Simulation summary

Q: What does SevenNet-0 (machine-learned potential) give for scandium tantalate (Cmmm)?
A: The VRH shear modulus G is 81.04 GPa, the Young's modulus (Voigt–Reuss–Hill average) is 211.1 GPa, the ν (Hill average) is 0.303, the polycrystalline P-wave velocity is 6.611 km s⁻¹, the polycrystalline transverse sound velocity is 3.517 km s⁻¹ and the elastic-constant Debye temperature TD is 507.6 K.

Task: estimate the GFN1-xTB (tight binding) result for W4S3Se5 (P3m1).
Answer: atomic volume 18.1 A^3/atom

Q: What does DFT (PBE) give for Na2TaNbO6 (R3)?
A: The atomic volume is 13.2 A^3/atom.

Q: What does rSCAN give for VTaN₂ (Imm2)?
A: The density of states N(E) averaged over approximately EF ± 0.2 eV is 0.068 states/eV per atom.

Task: estimate the DFT (PBE) result for Zn₂MgO₃ (Imm2) (+3% (001) biaxial strain).
Answer: energy relative to the unstrained structure 6.142 meV atom⁻¹ and avg. in-plane stress (+ = tension) 2.649 GPa

Task: estimate the DFT (PBEsol) result for an atomically thin sheet of WVS₂Se₂ (remark: doubtful).
Answer: work function 5.77 eV

Task: estimate the DFT (PBE) result for SnZrBa₂O₆ (Fm3̄m) (ε_[111] = -0.75%, uniaxial).
Answer: lattice parameter a 8.396 Å, calculated density 6.517 g cm⁻³, ⟨dNN⟩ 2.268 Å, shortest bond length from Ba to its first coordination sphere 2.957 Å, maximum first-shell Ba–neighbour separation r_max 2.978 Å and average lateral strain 0.187 %

Q: What does DFT (PBEsol) give for MoWO₆ (P4/mmm)?
A: The formation energy from the elements is -2.04 eV per atom.

Q: What does PBE+D3(BJ) give for NbBiI (P3m1)?
A: The atomic volume is 26.7 A^3/atom.

Task: estimate the MACE-MPA-0 (machine-learned potential) result for BeCdZnSe3 (P3m1).
Answer: atomic volume 23.5 A^3/atom

Q: What does SevenNet-0 (machine-learned potential) give for Al₂GaLuO₆ (R3)?
A: The VRH shear modulus G is 83.73 GPa, the Young's modulus (Voigt–Reuss–Hill average) is 217.5 GPa, the single-crystal elastic constant C11 is 335.6 GPa, the single-crystal elastic constant C12 is 152.9 GPa, the single-crystal elastic constant C13 is 98.96 GPa and the single-crystal elastic constant C33 is 271.9 GPa.

Experiment gives unstrained ZnSe (P63mc) a volume of 22.39 Å³/atom (diffraction).
Q: What does Stillinger-Weber (force field) give for wurtzite zinc(II) selenide (+1.5% (0001) biaxial strain)?
A: The atomic volume is 23.2 A^3/atom.

Task: estimate the WC result for In2Ga3Sb3N8 (Pm) (remark: doubtful: it includes the strain energy of another functional's geometry).
Answer: formation energy from the elements 0.12 eV per atom

Task: estimate the SevenNet-0 (machine-learned potential) result for Ba3ZrTi2O9 (Pmm2) (+3.6% biaxial strain in the (001) plane).
Answer: atomic volume 14.8 A^3/atom

Q: What does DFT (PBEsol) give for CrScH₂ (Pmmm) (+2% [001] uniaxial strain, lateral dimensions fixed)?
A: The lowest q = 0 optical phonon frequency ν_opt (minus sign if imaginary) is 165.1 cm⁻¹.

Task: estimate the DFT (PBEsol) result for rock salt tin arsenide (Fm3̄m) (P = 4 GPa).
Answer: atomic volume 22.2 A^3/atom